DFT results

CsK2P (space group Fm-3m, no. 225); AM05; mean electron mass: 0.16 electron masses
Ir3Rh (space group P-6m2, no. 187); PET-OMat-S (machine-learned potential); volume: 14.4 Å³ per atom
AlB2-type titanium diboride; DFT-PBE; density of states within about 0.4 eV of the Fermi level: 0.136 states/eV per atom; shear modulus (Hill average): 256.1 GPa; Young's modulus (Hill average): 575.5 GPa; elastic constant C11: 649.9 GPa; elastic constant C12: 69.88 GPa; elastic constant C13: 106.0 GPa [measured: shear modulus 264.3 GPa, Young's modulus 530 GPa (ceramic, 298 K, approximate, sonic velocity), C11 690 GPa (single crystal), C12 49 GPa (by resonant ultrasound spectroscopy, on a single crystal), C13 93 GPa (single crystal, dynamic resonance)]
CdPb3S4 (space group R-3m, no. 166); DFT-PBEsol; bulk modulus: 66 GPa
AlCu2Pt (space group Fm-3m, no. 225); DFT-r2SCAN; theoretical band gap: 0.00 eV
AgMg4Pd3Sb4 (space group P-43m, no. 215); PET-OMAD-S (machine-learned potential); energy of formation: -0.54 eV per atom
zinc-blende cadmium telluride; PET-OMAD-S (machine-learned potential); bulk modulus: 41 GPa [measured: bulk modulus 42.1 GPa]
matlockite-type BaFI; DFT-PBEsol; lattice constant a: 4.613 Å; lattice constant c: 7.897 Å; density: 5.598 g/cm³; mean distance to the nearest neighbour: 2.969 Å [measured: a = 4.66, c = 7.95 Å (E0_1 type); BaFI (P4/nmm): density 5.45 g/cm³ (Eu-doped)]
hexagonal WSi2 (space group P6422); DFT-r2SCAN; density: 9.948 g/cm³; mean distance to the nearest neighbour: 2.564 Å; lattice constant a: 4.581 Å; lattice constant c: 6.612 Å; mean distance from the W site to its 10 nearest neighbours: 2.618 Å [measured: density 10.12 g/cm³ (CrSi2 type (C40), X-ray density), a = 4.614, c = 6.414 Å (hexagonal)]
AsB3N2 (space group I-4m2, no. 119), +1.6% biaxial strain in the (001) plane, other dimensions held; DFT-PBEsol; mean distance to the nearest neighbour: 1.718 Å; shortest distance from As to its first shell of neighbours: 1.964 Å; longest distance from As to its first shell of neighbours: 1.964 Å
AgAl (space group P6_3/mmc, no. 194); EAM (force field) (remark: doubtful: it relaxed to a cell whose proportions differ from the given one's by over 8%); elastic constant C44: 20.24 GPa; Poisson's ratio (Hill average): 0.369; longitudinal speed of sound in a polycrystal: 4.690 km/s; transverse speed of sound in a polycrystal: 2.137 km/s; elastic Debye temperature: 280.0 K
perovskite potassium magnesium fluoride (space group Pm-3m, no. 221), at 9 GPa; PBEsol+D3(BJ); mean electron mass: 0.51 electron masses
Pd2Si2Y (space group I4/mmm, no. 139); DFT-PBEsol; bulk modulus: 145 GPa
lithium fluoride (space group Fm-3m, no. 225); WC; theoretical band gap: 9.08 eV [measured: band gap 14.2 eV]
beta-tin Si (space group I41/amd); DFT-PBEsol; density of states within about 0.2 eV of the Fermi level: 0.353 states/eV per atom; mean Fermi velocity: 12.71 10⁵ m/s; shear modulus (Hill average): 50.82 GPa; Young's modulus (Hill average): 133.0 GPa; energy relative to the diamond structure: 187.4 meV/atom; Poisson's ratio (Hill average): 0.308 [measured: Si (Fd-3m): shear modulus 66.6 GPa (isotropic aggregate from single-crystal elastic constants), Young's modulus 160 GPa (298 K), Poisson's ratio 0.223 (isotropic aggregate from single-crystal data)]
GaN2Y (space group P-4m2, no. 115); PET-OMAD-S (machine-learned potential); volume: 14.4 Å³ per atom
AlBN2 (space group R3m, no. 160), +1.6% biaxial strain in the (0001) plane; optB88-vdW; energy relative to the unstrained cell: 7.120 meV/atom; mean in-plane stress, positive in tension: 8.300 GPa
niobium diphosphide (space group C2/m, no. 12); DFT-PBEsol; density: 5.494 g/cm³; mean distance to the nearest neighbour: 2.447 Å; lattice constant a: 8.816 Å; lattice constant b: 3.240 Å; lattice constant c: 7.491 Å; β of the conventional cell: 119.0 ° [measured: density 5.392 g/cm³ (X-ray)]
silver bismuth sulfide (space group R-3m, no. 166); DFT-PBEsol; bulk modulus: 76 GPa
YTaO4 (space group I41/amd); DFT-PBEsol; hole mass (harmonic mean over directions): 4.849 m_e; shear modulus (Hill average): 42.55 GPa; Young's modulus (Hill average): 115.7 GPa; elastic constant C11: 242.2 GPa; elastic constant C12: 73.19 GPa [measured: YTaO4 (P2/c): Young's modulus 182 GPa (film, nanoindentation)]
VTa3N4 (space group P-6m2); DFT (LDA) (remark: doubtful: it includes the strain energy of another functional's geometry); energy of formation: -1.53 eV per atom
Cu2Sc (space group I4/mmm, no. 139); optB86b-vdW; volume: 14.9 Å³ per atom
BGaP2 (space group P-4m2, no. 115); DFT-PBE; volume: 16.2 Å³ per atom
lithium iodide (space group Fm-3m, no. 225), -2% uniaxial strain along [001]; DFT-PBE (remark: without LO-TO splitting); top optical phonon: 154 cm⁻¹ [measured: LiI (Fm-3m): highest zone-centre phonon 144 cm⁻¹ (film, far-infrared transmission)]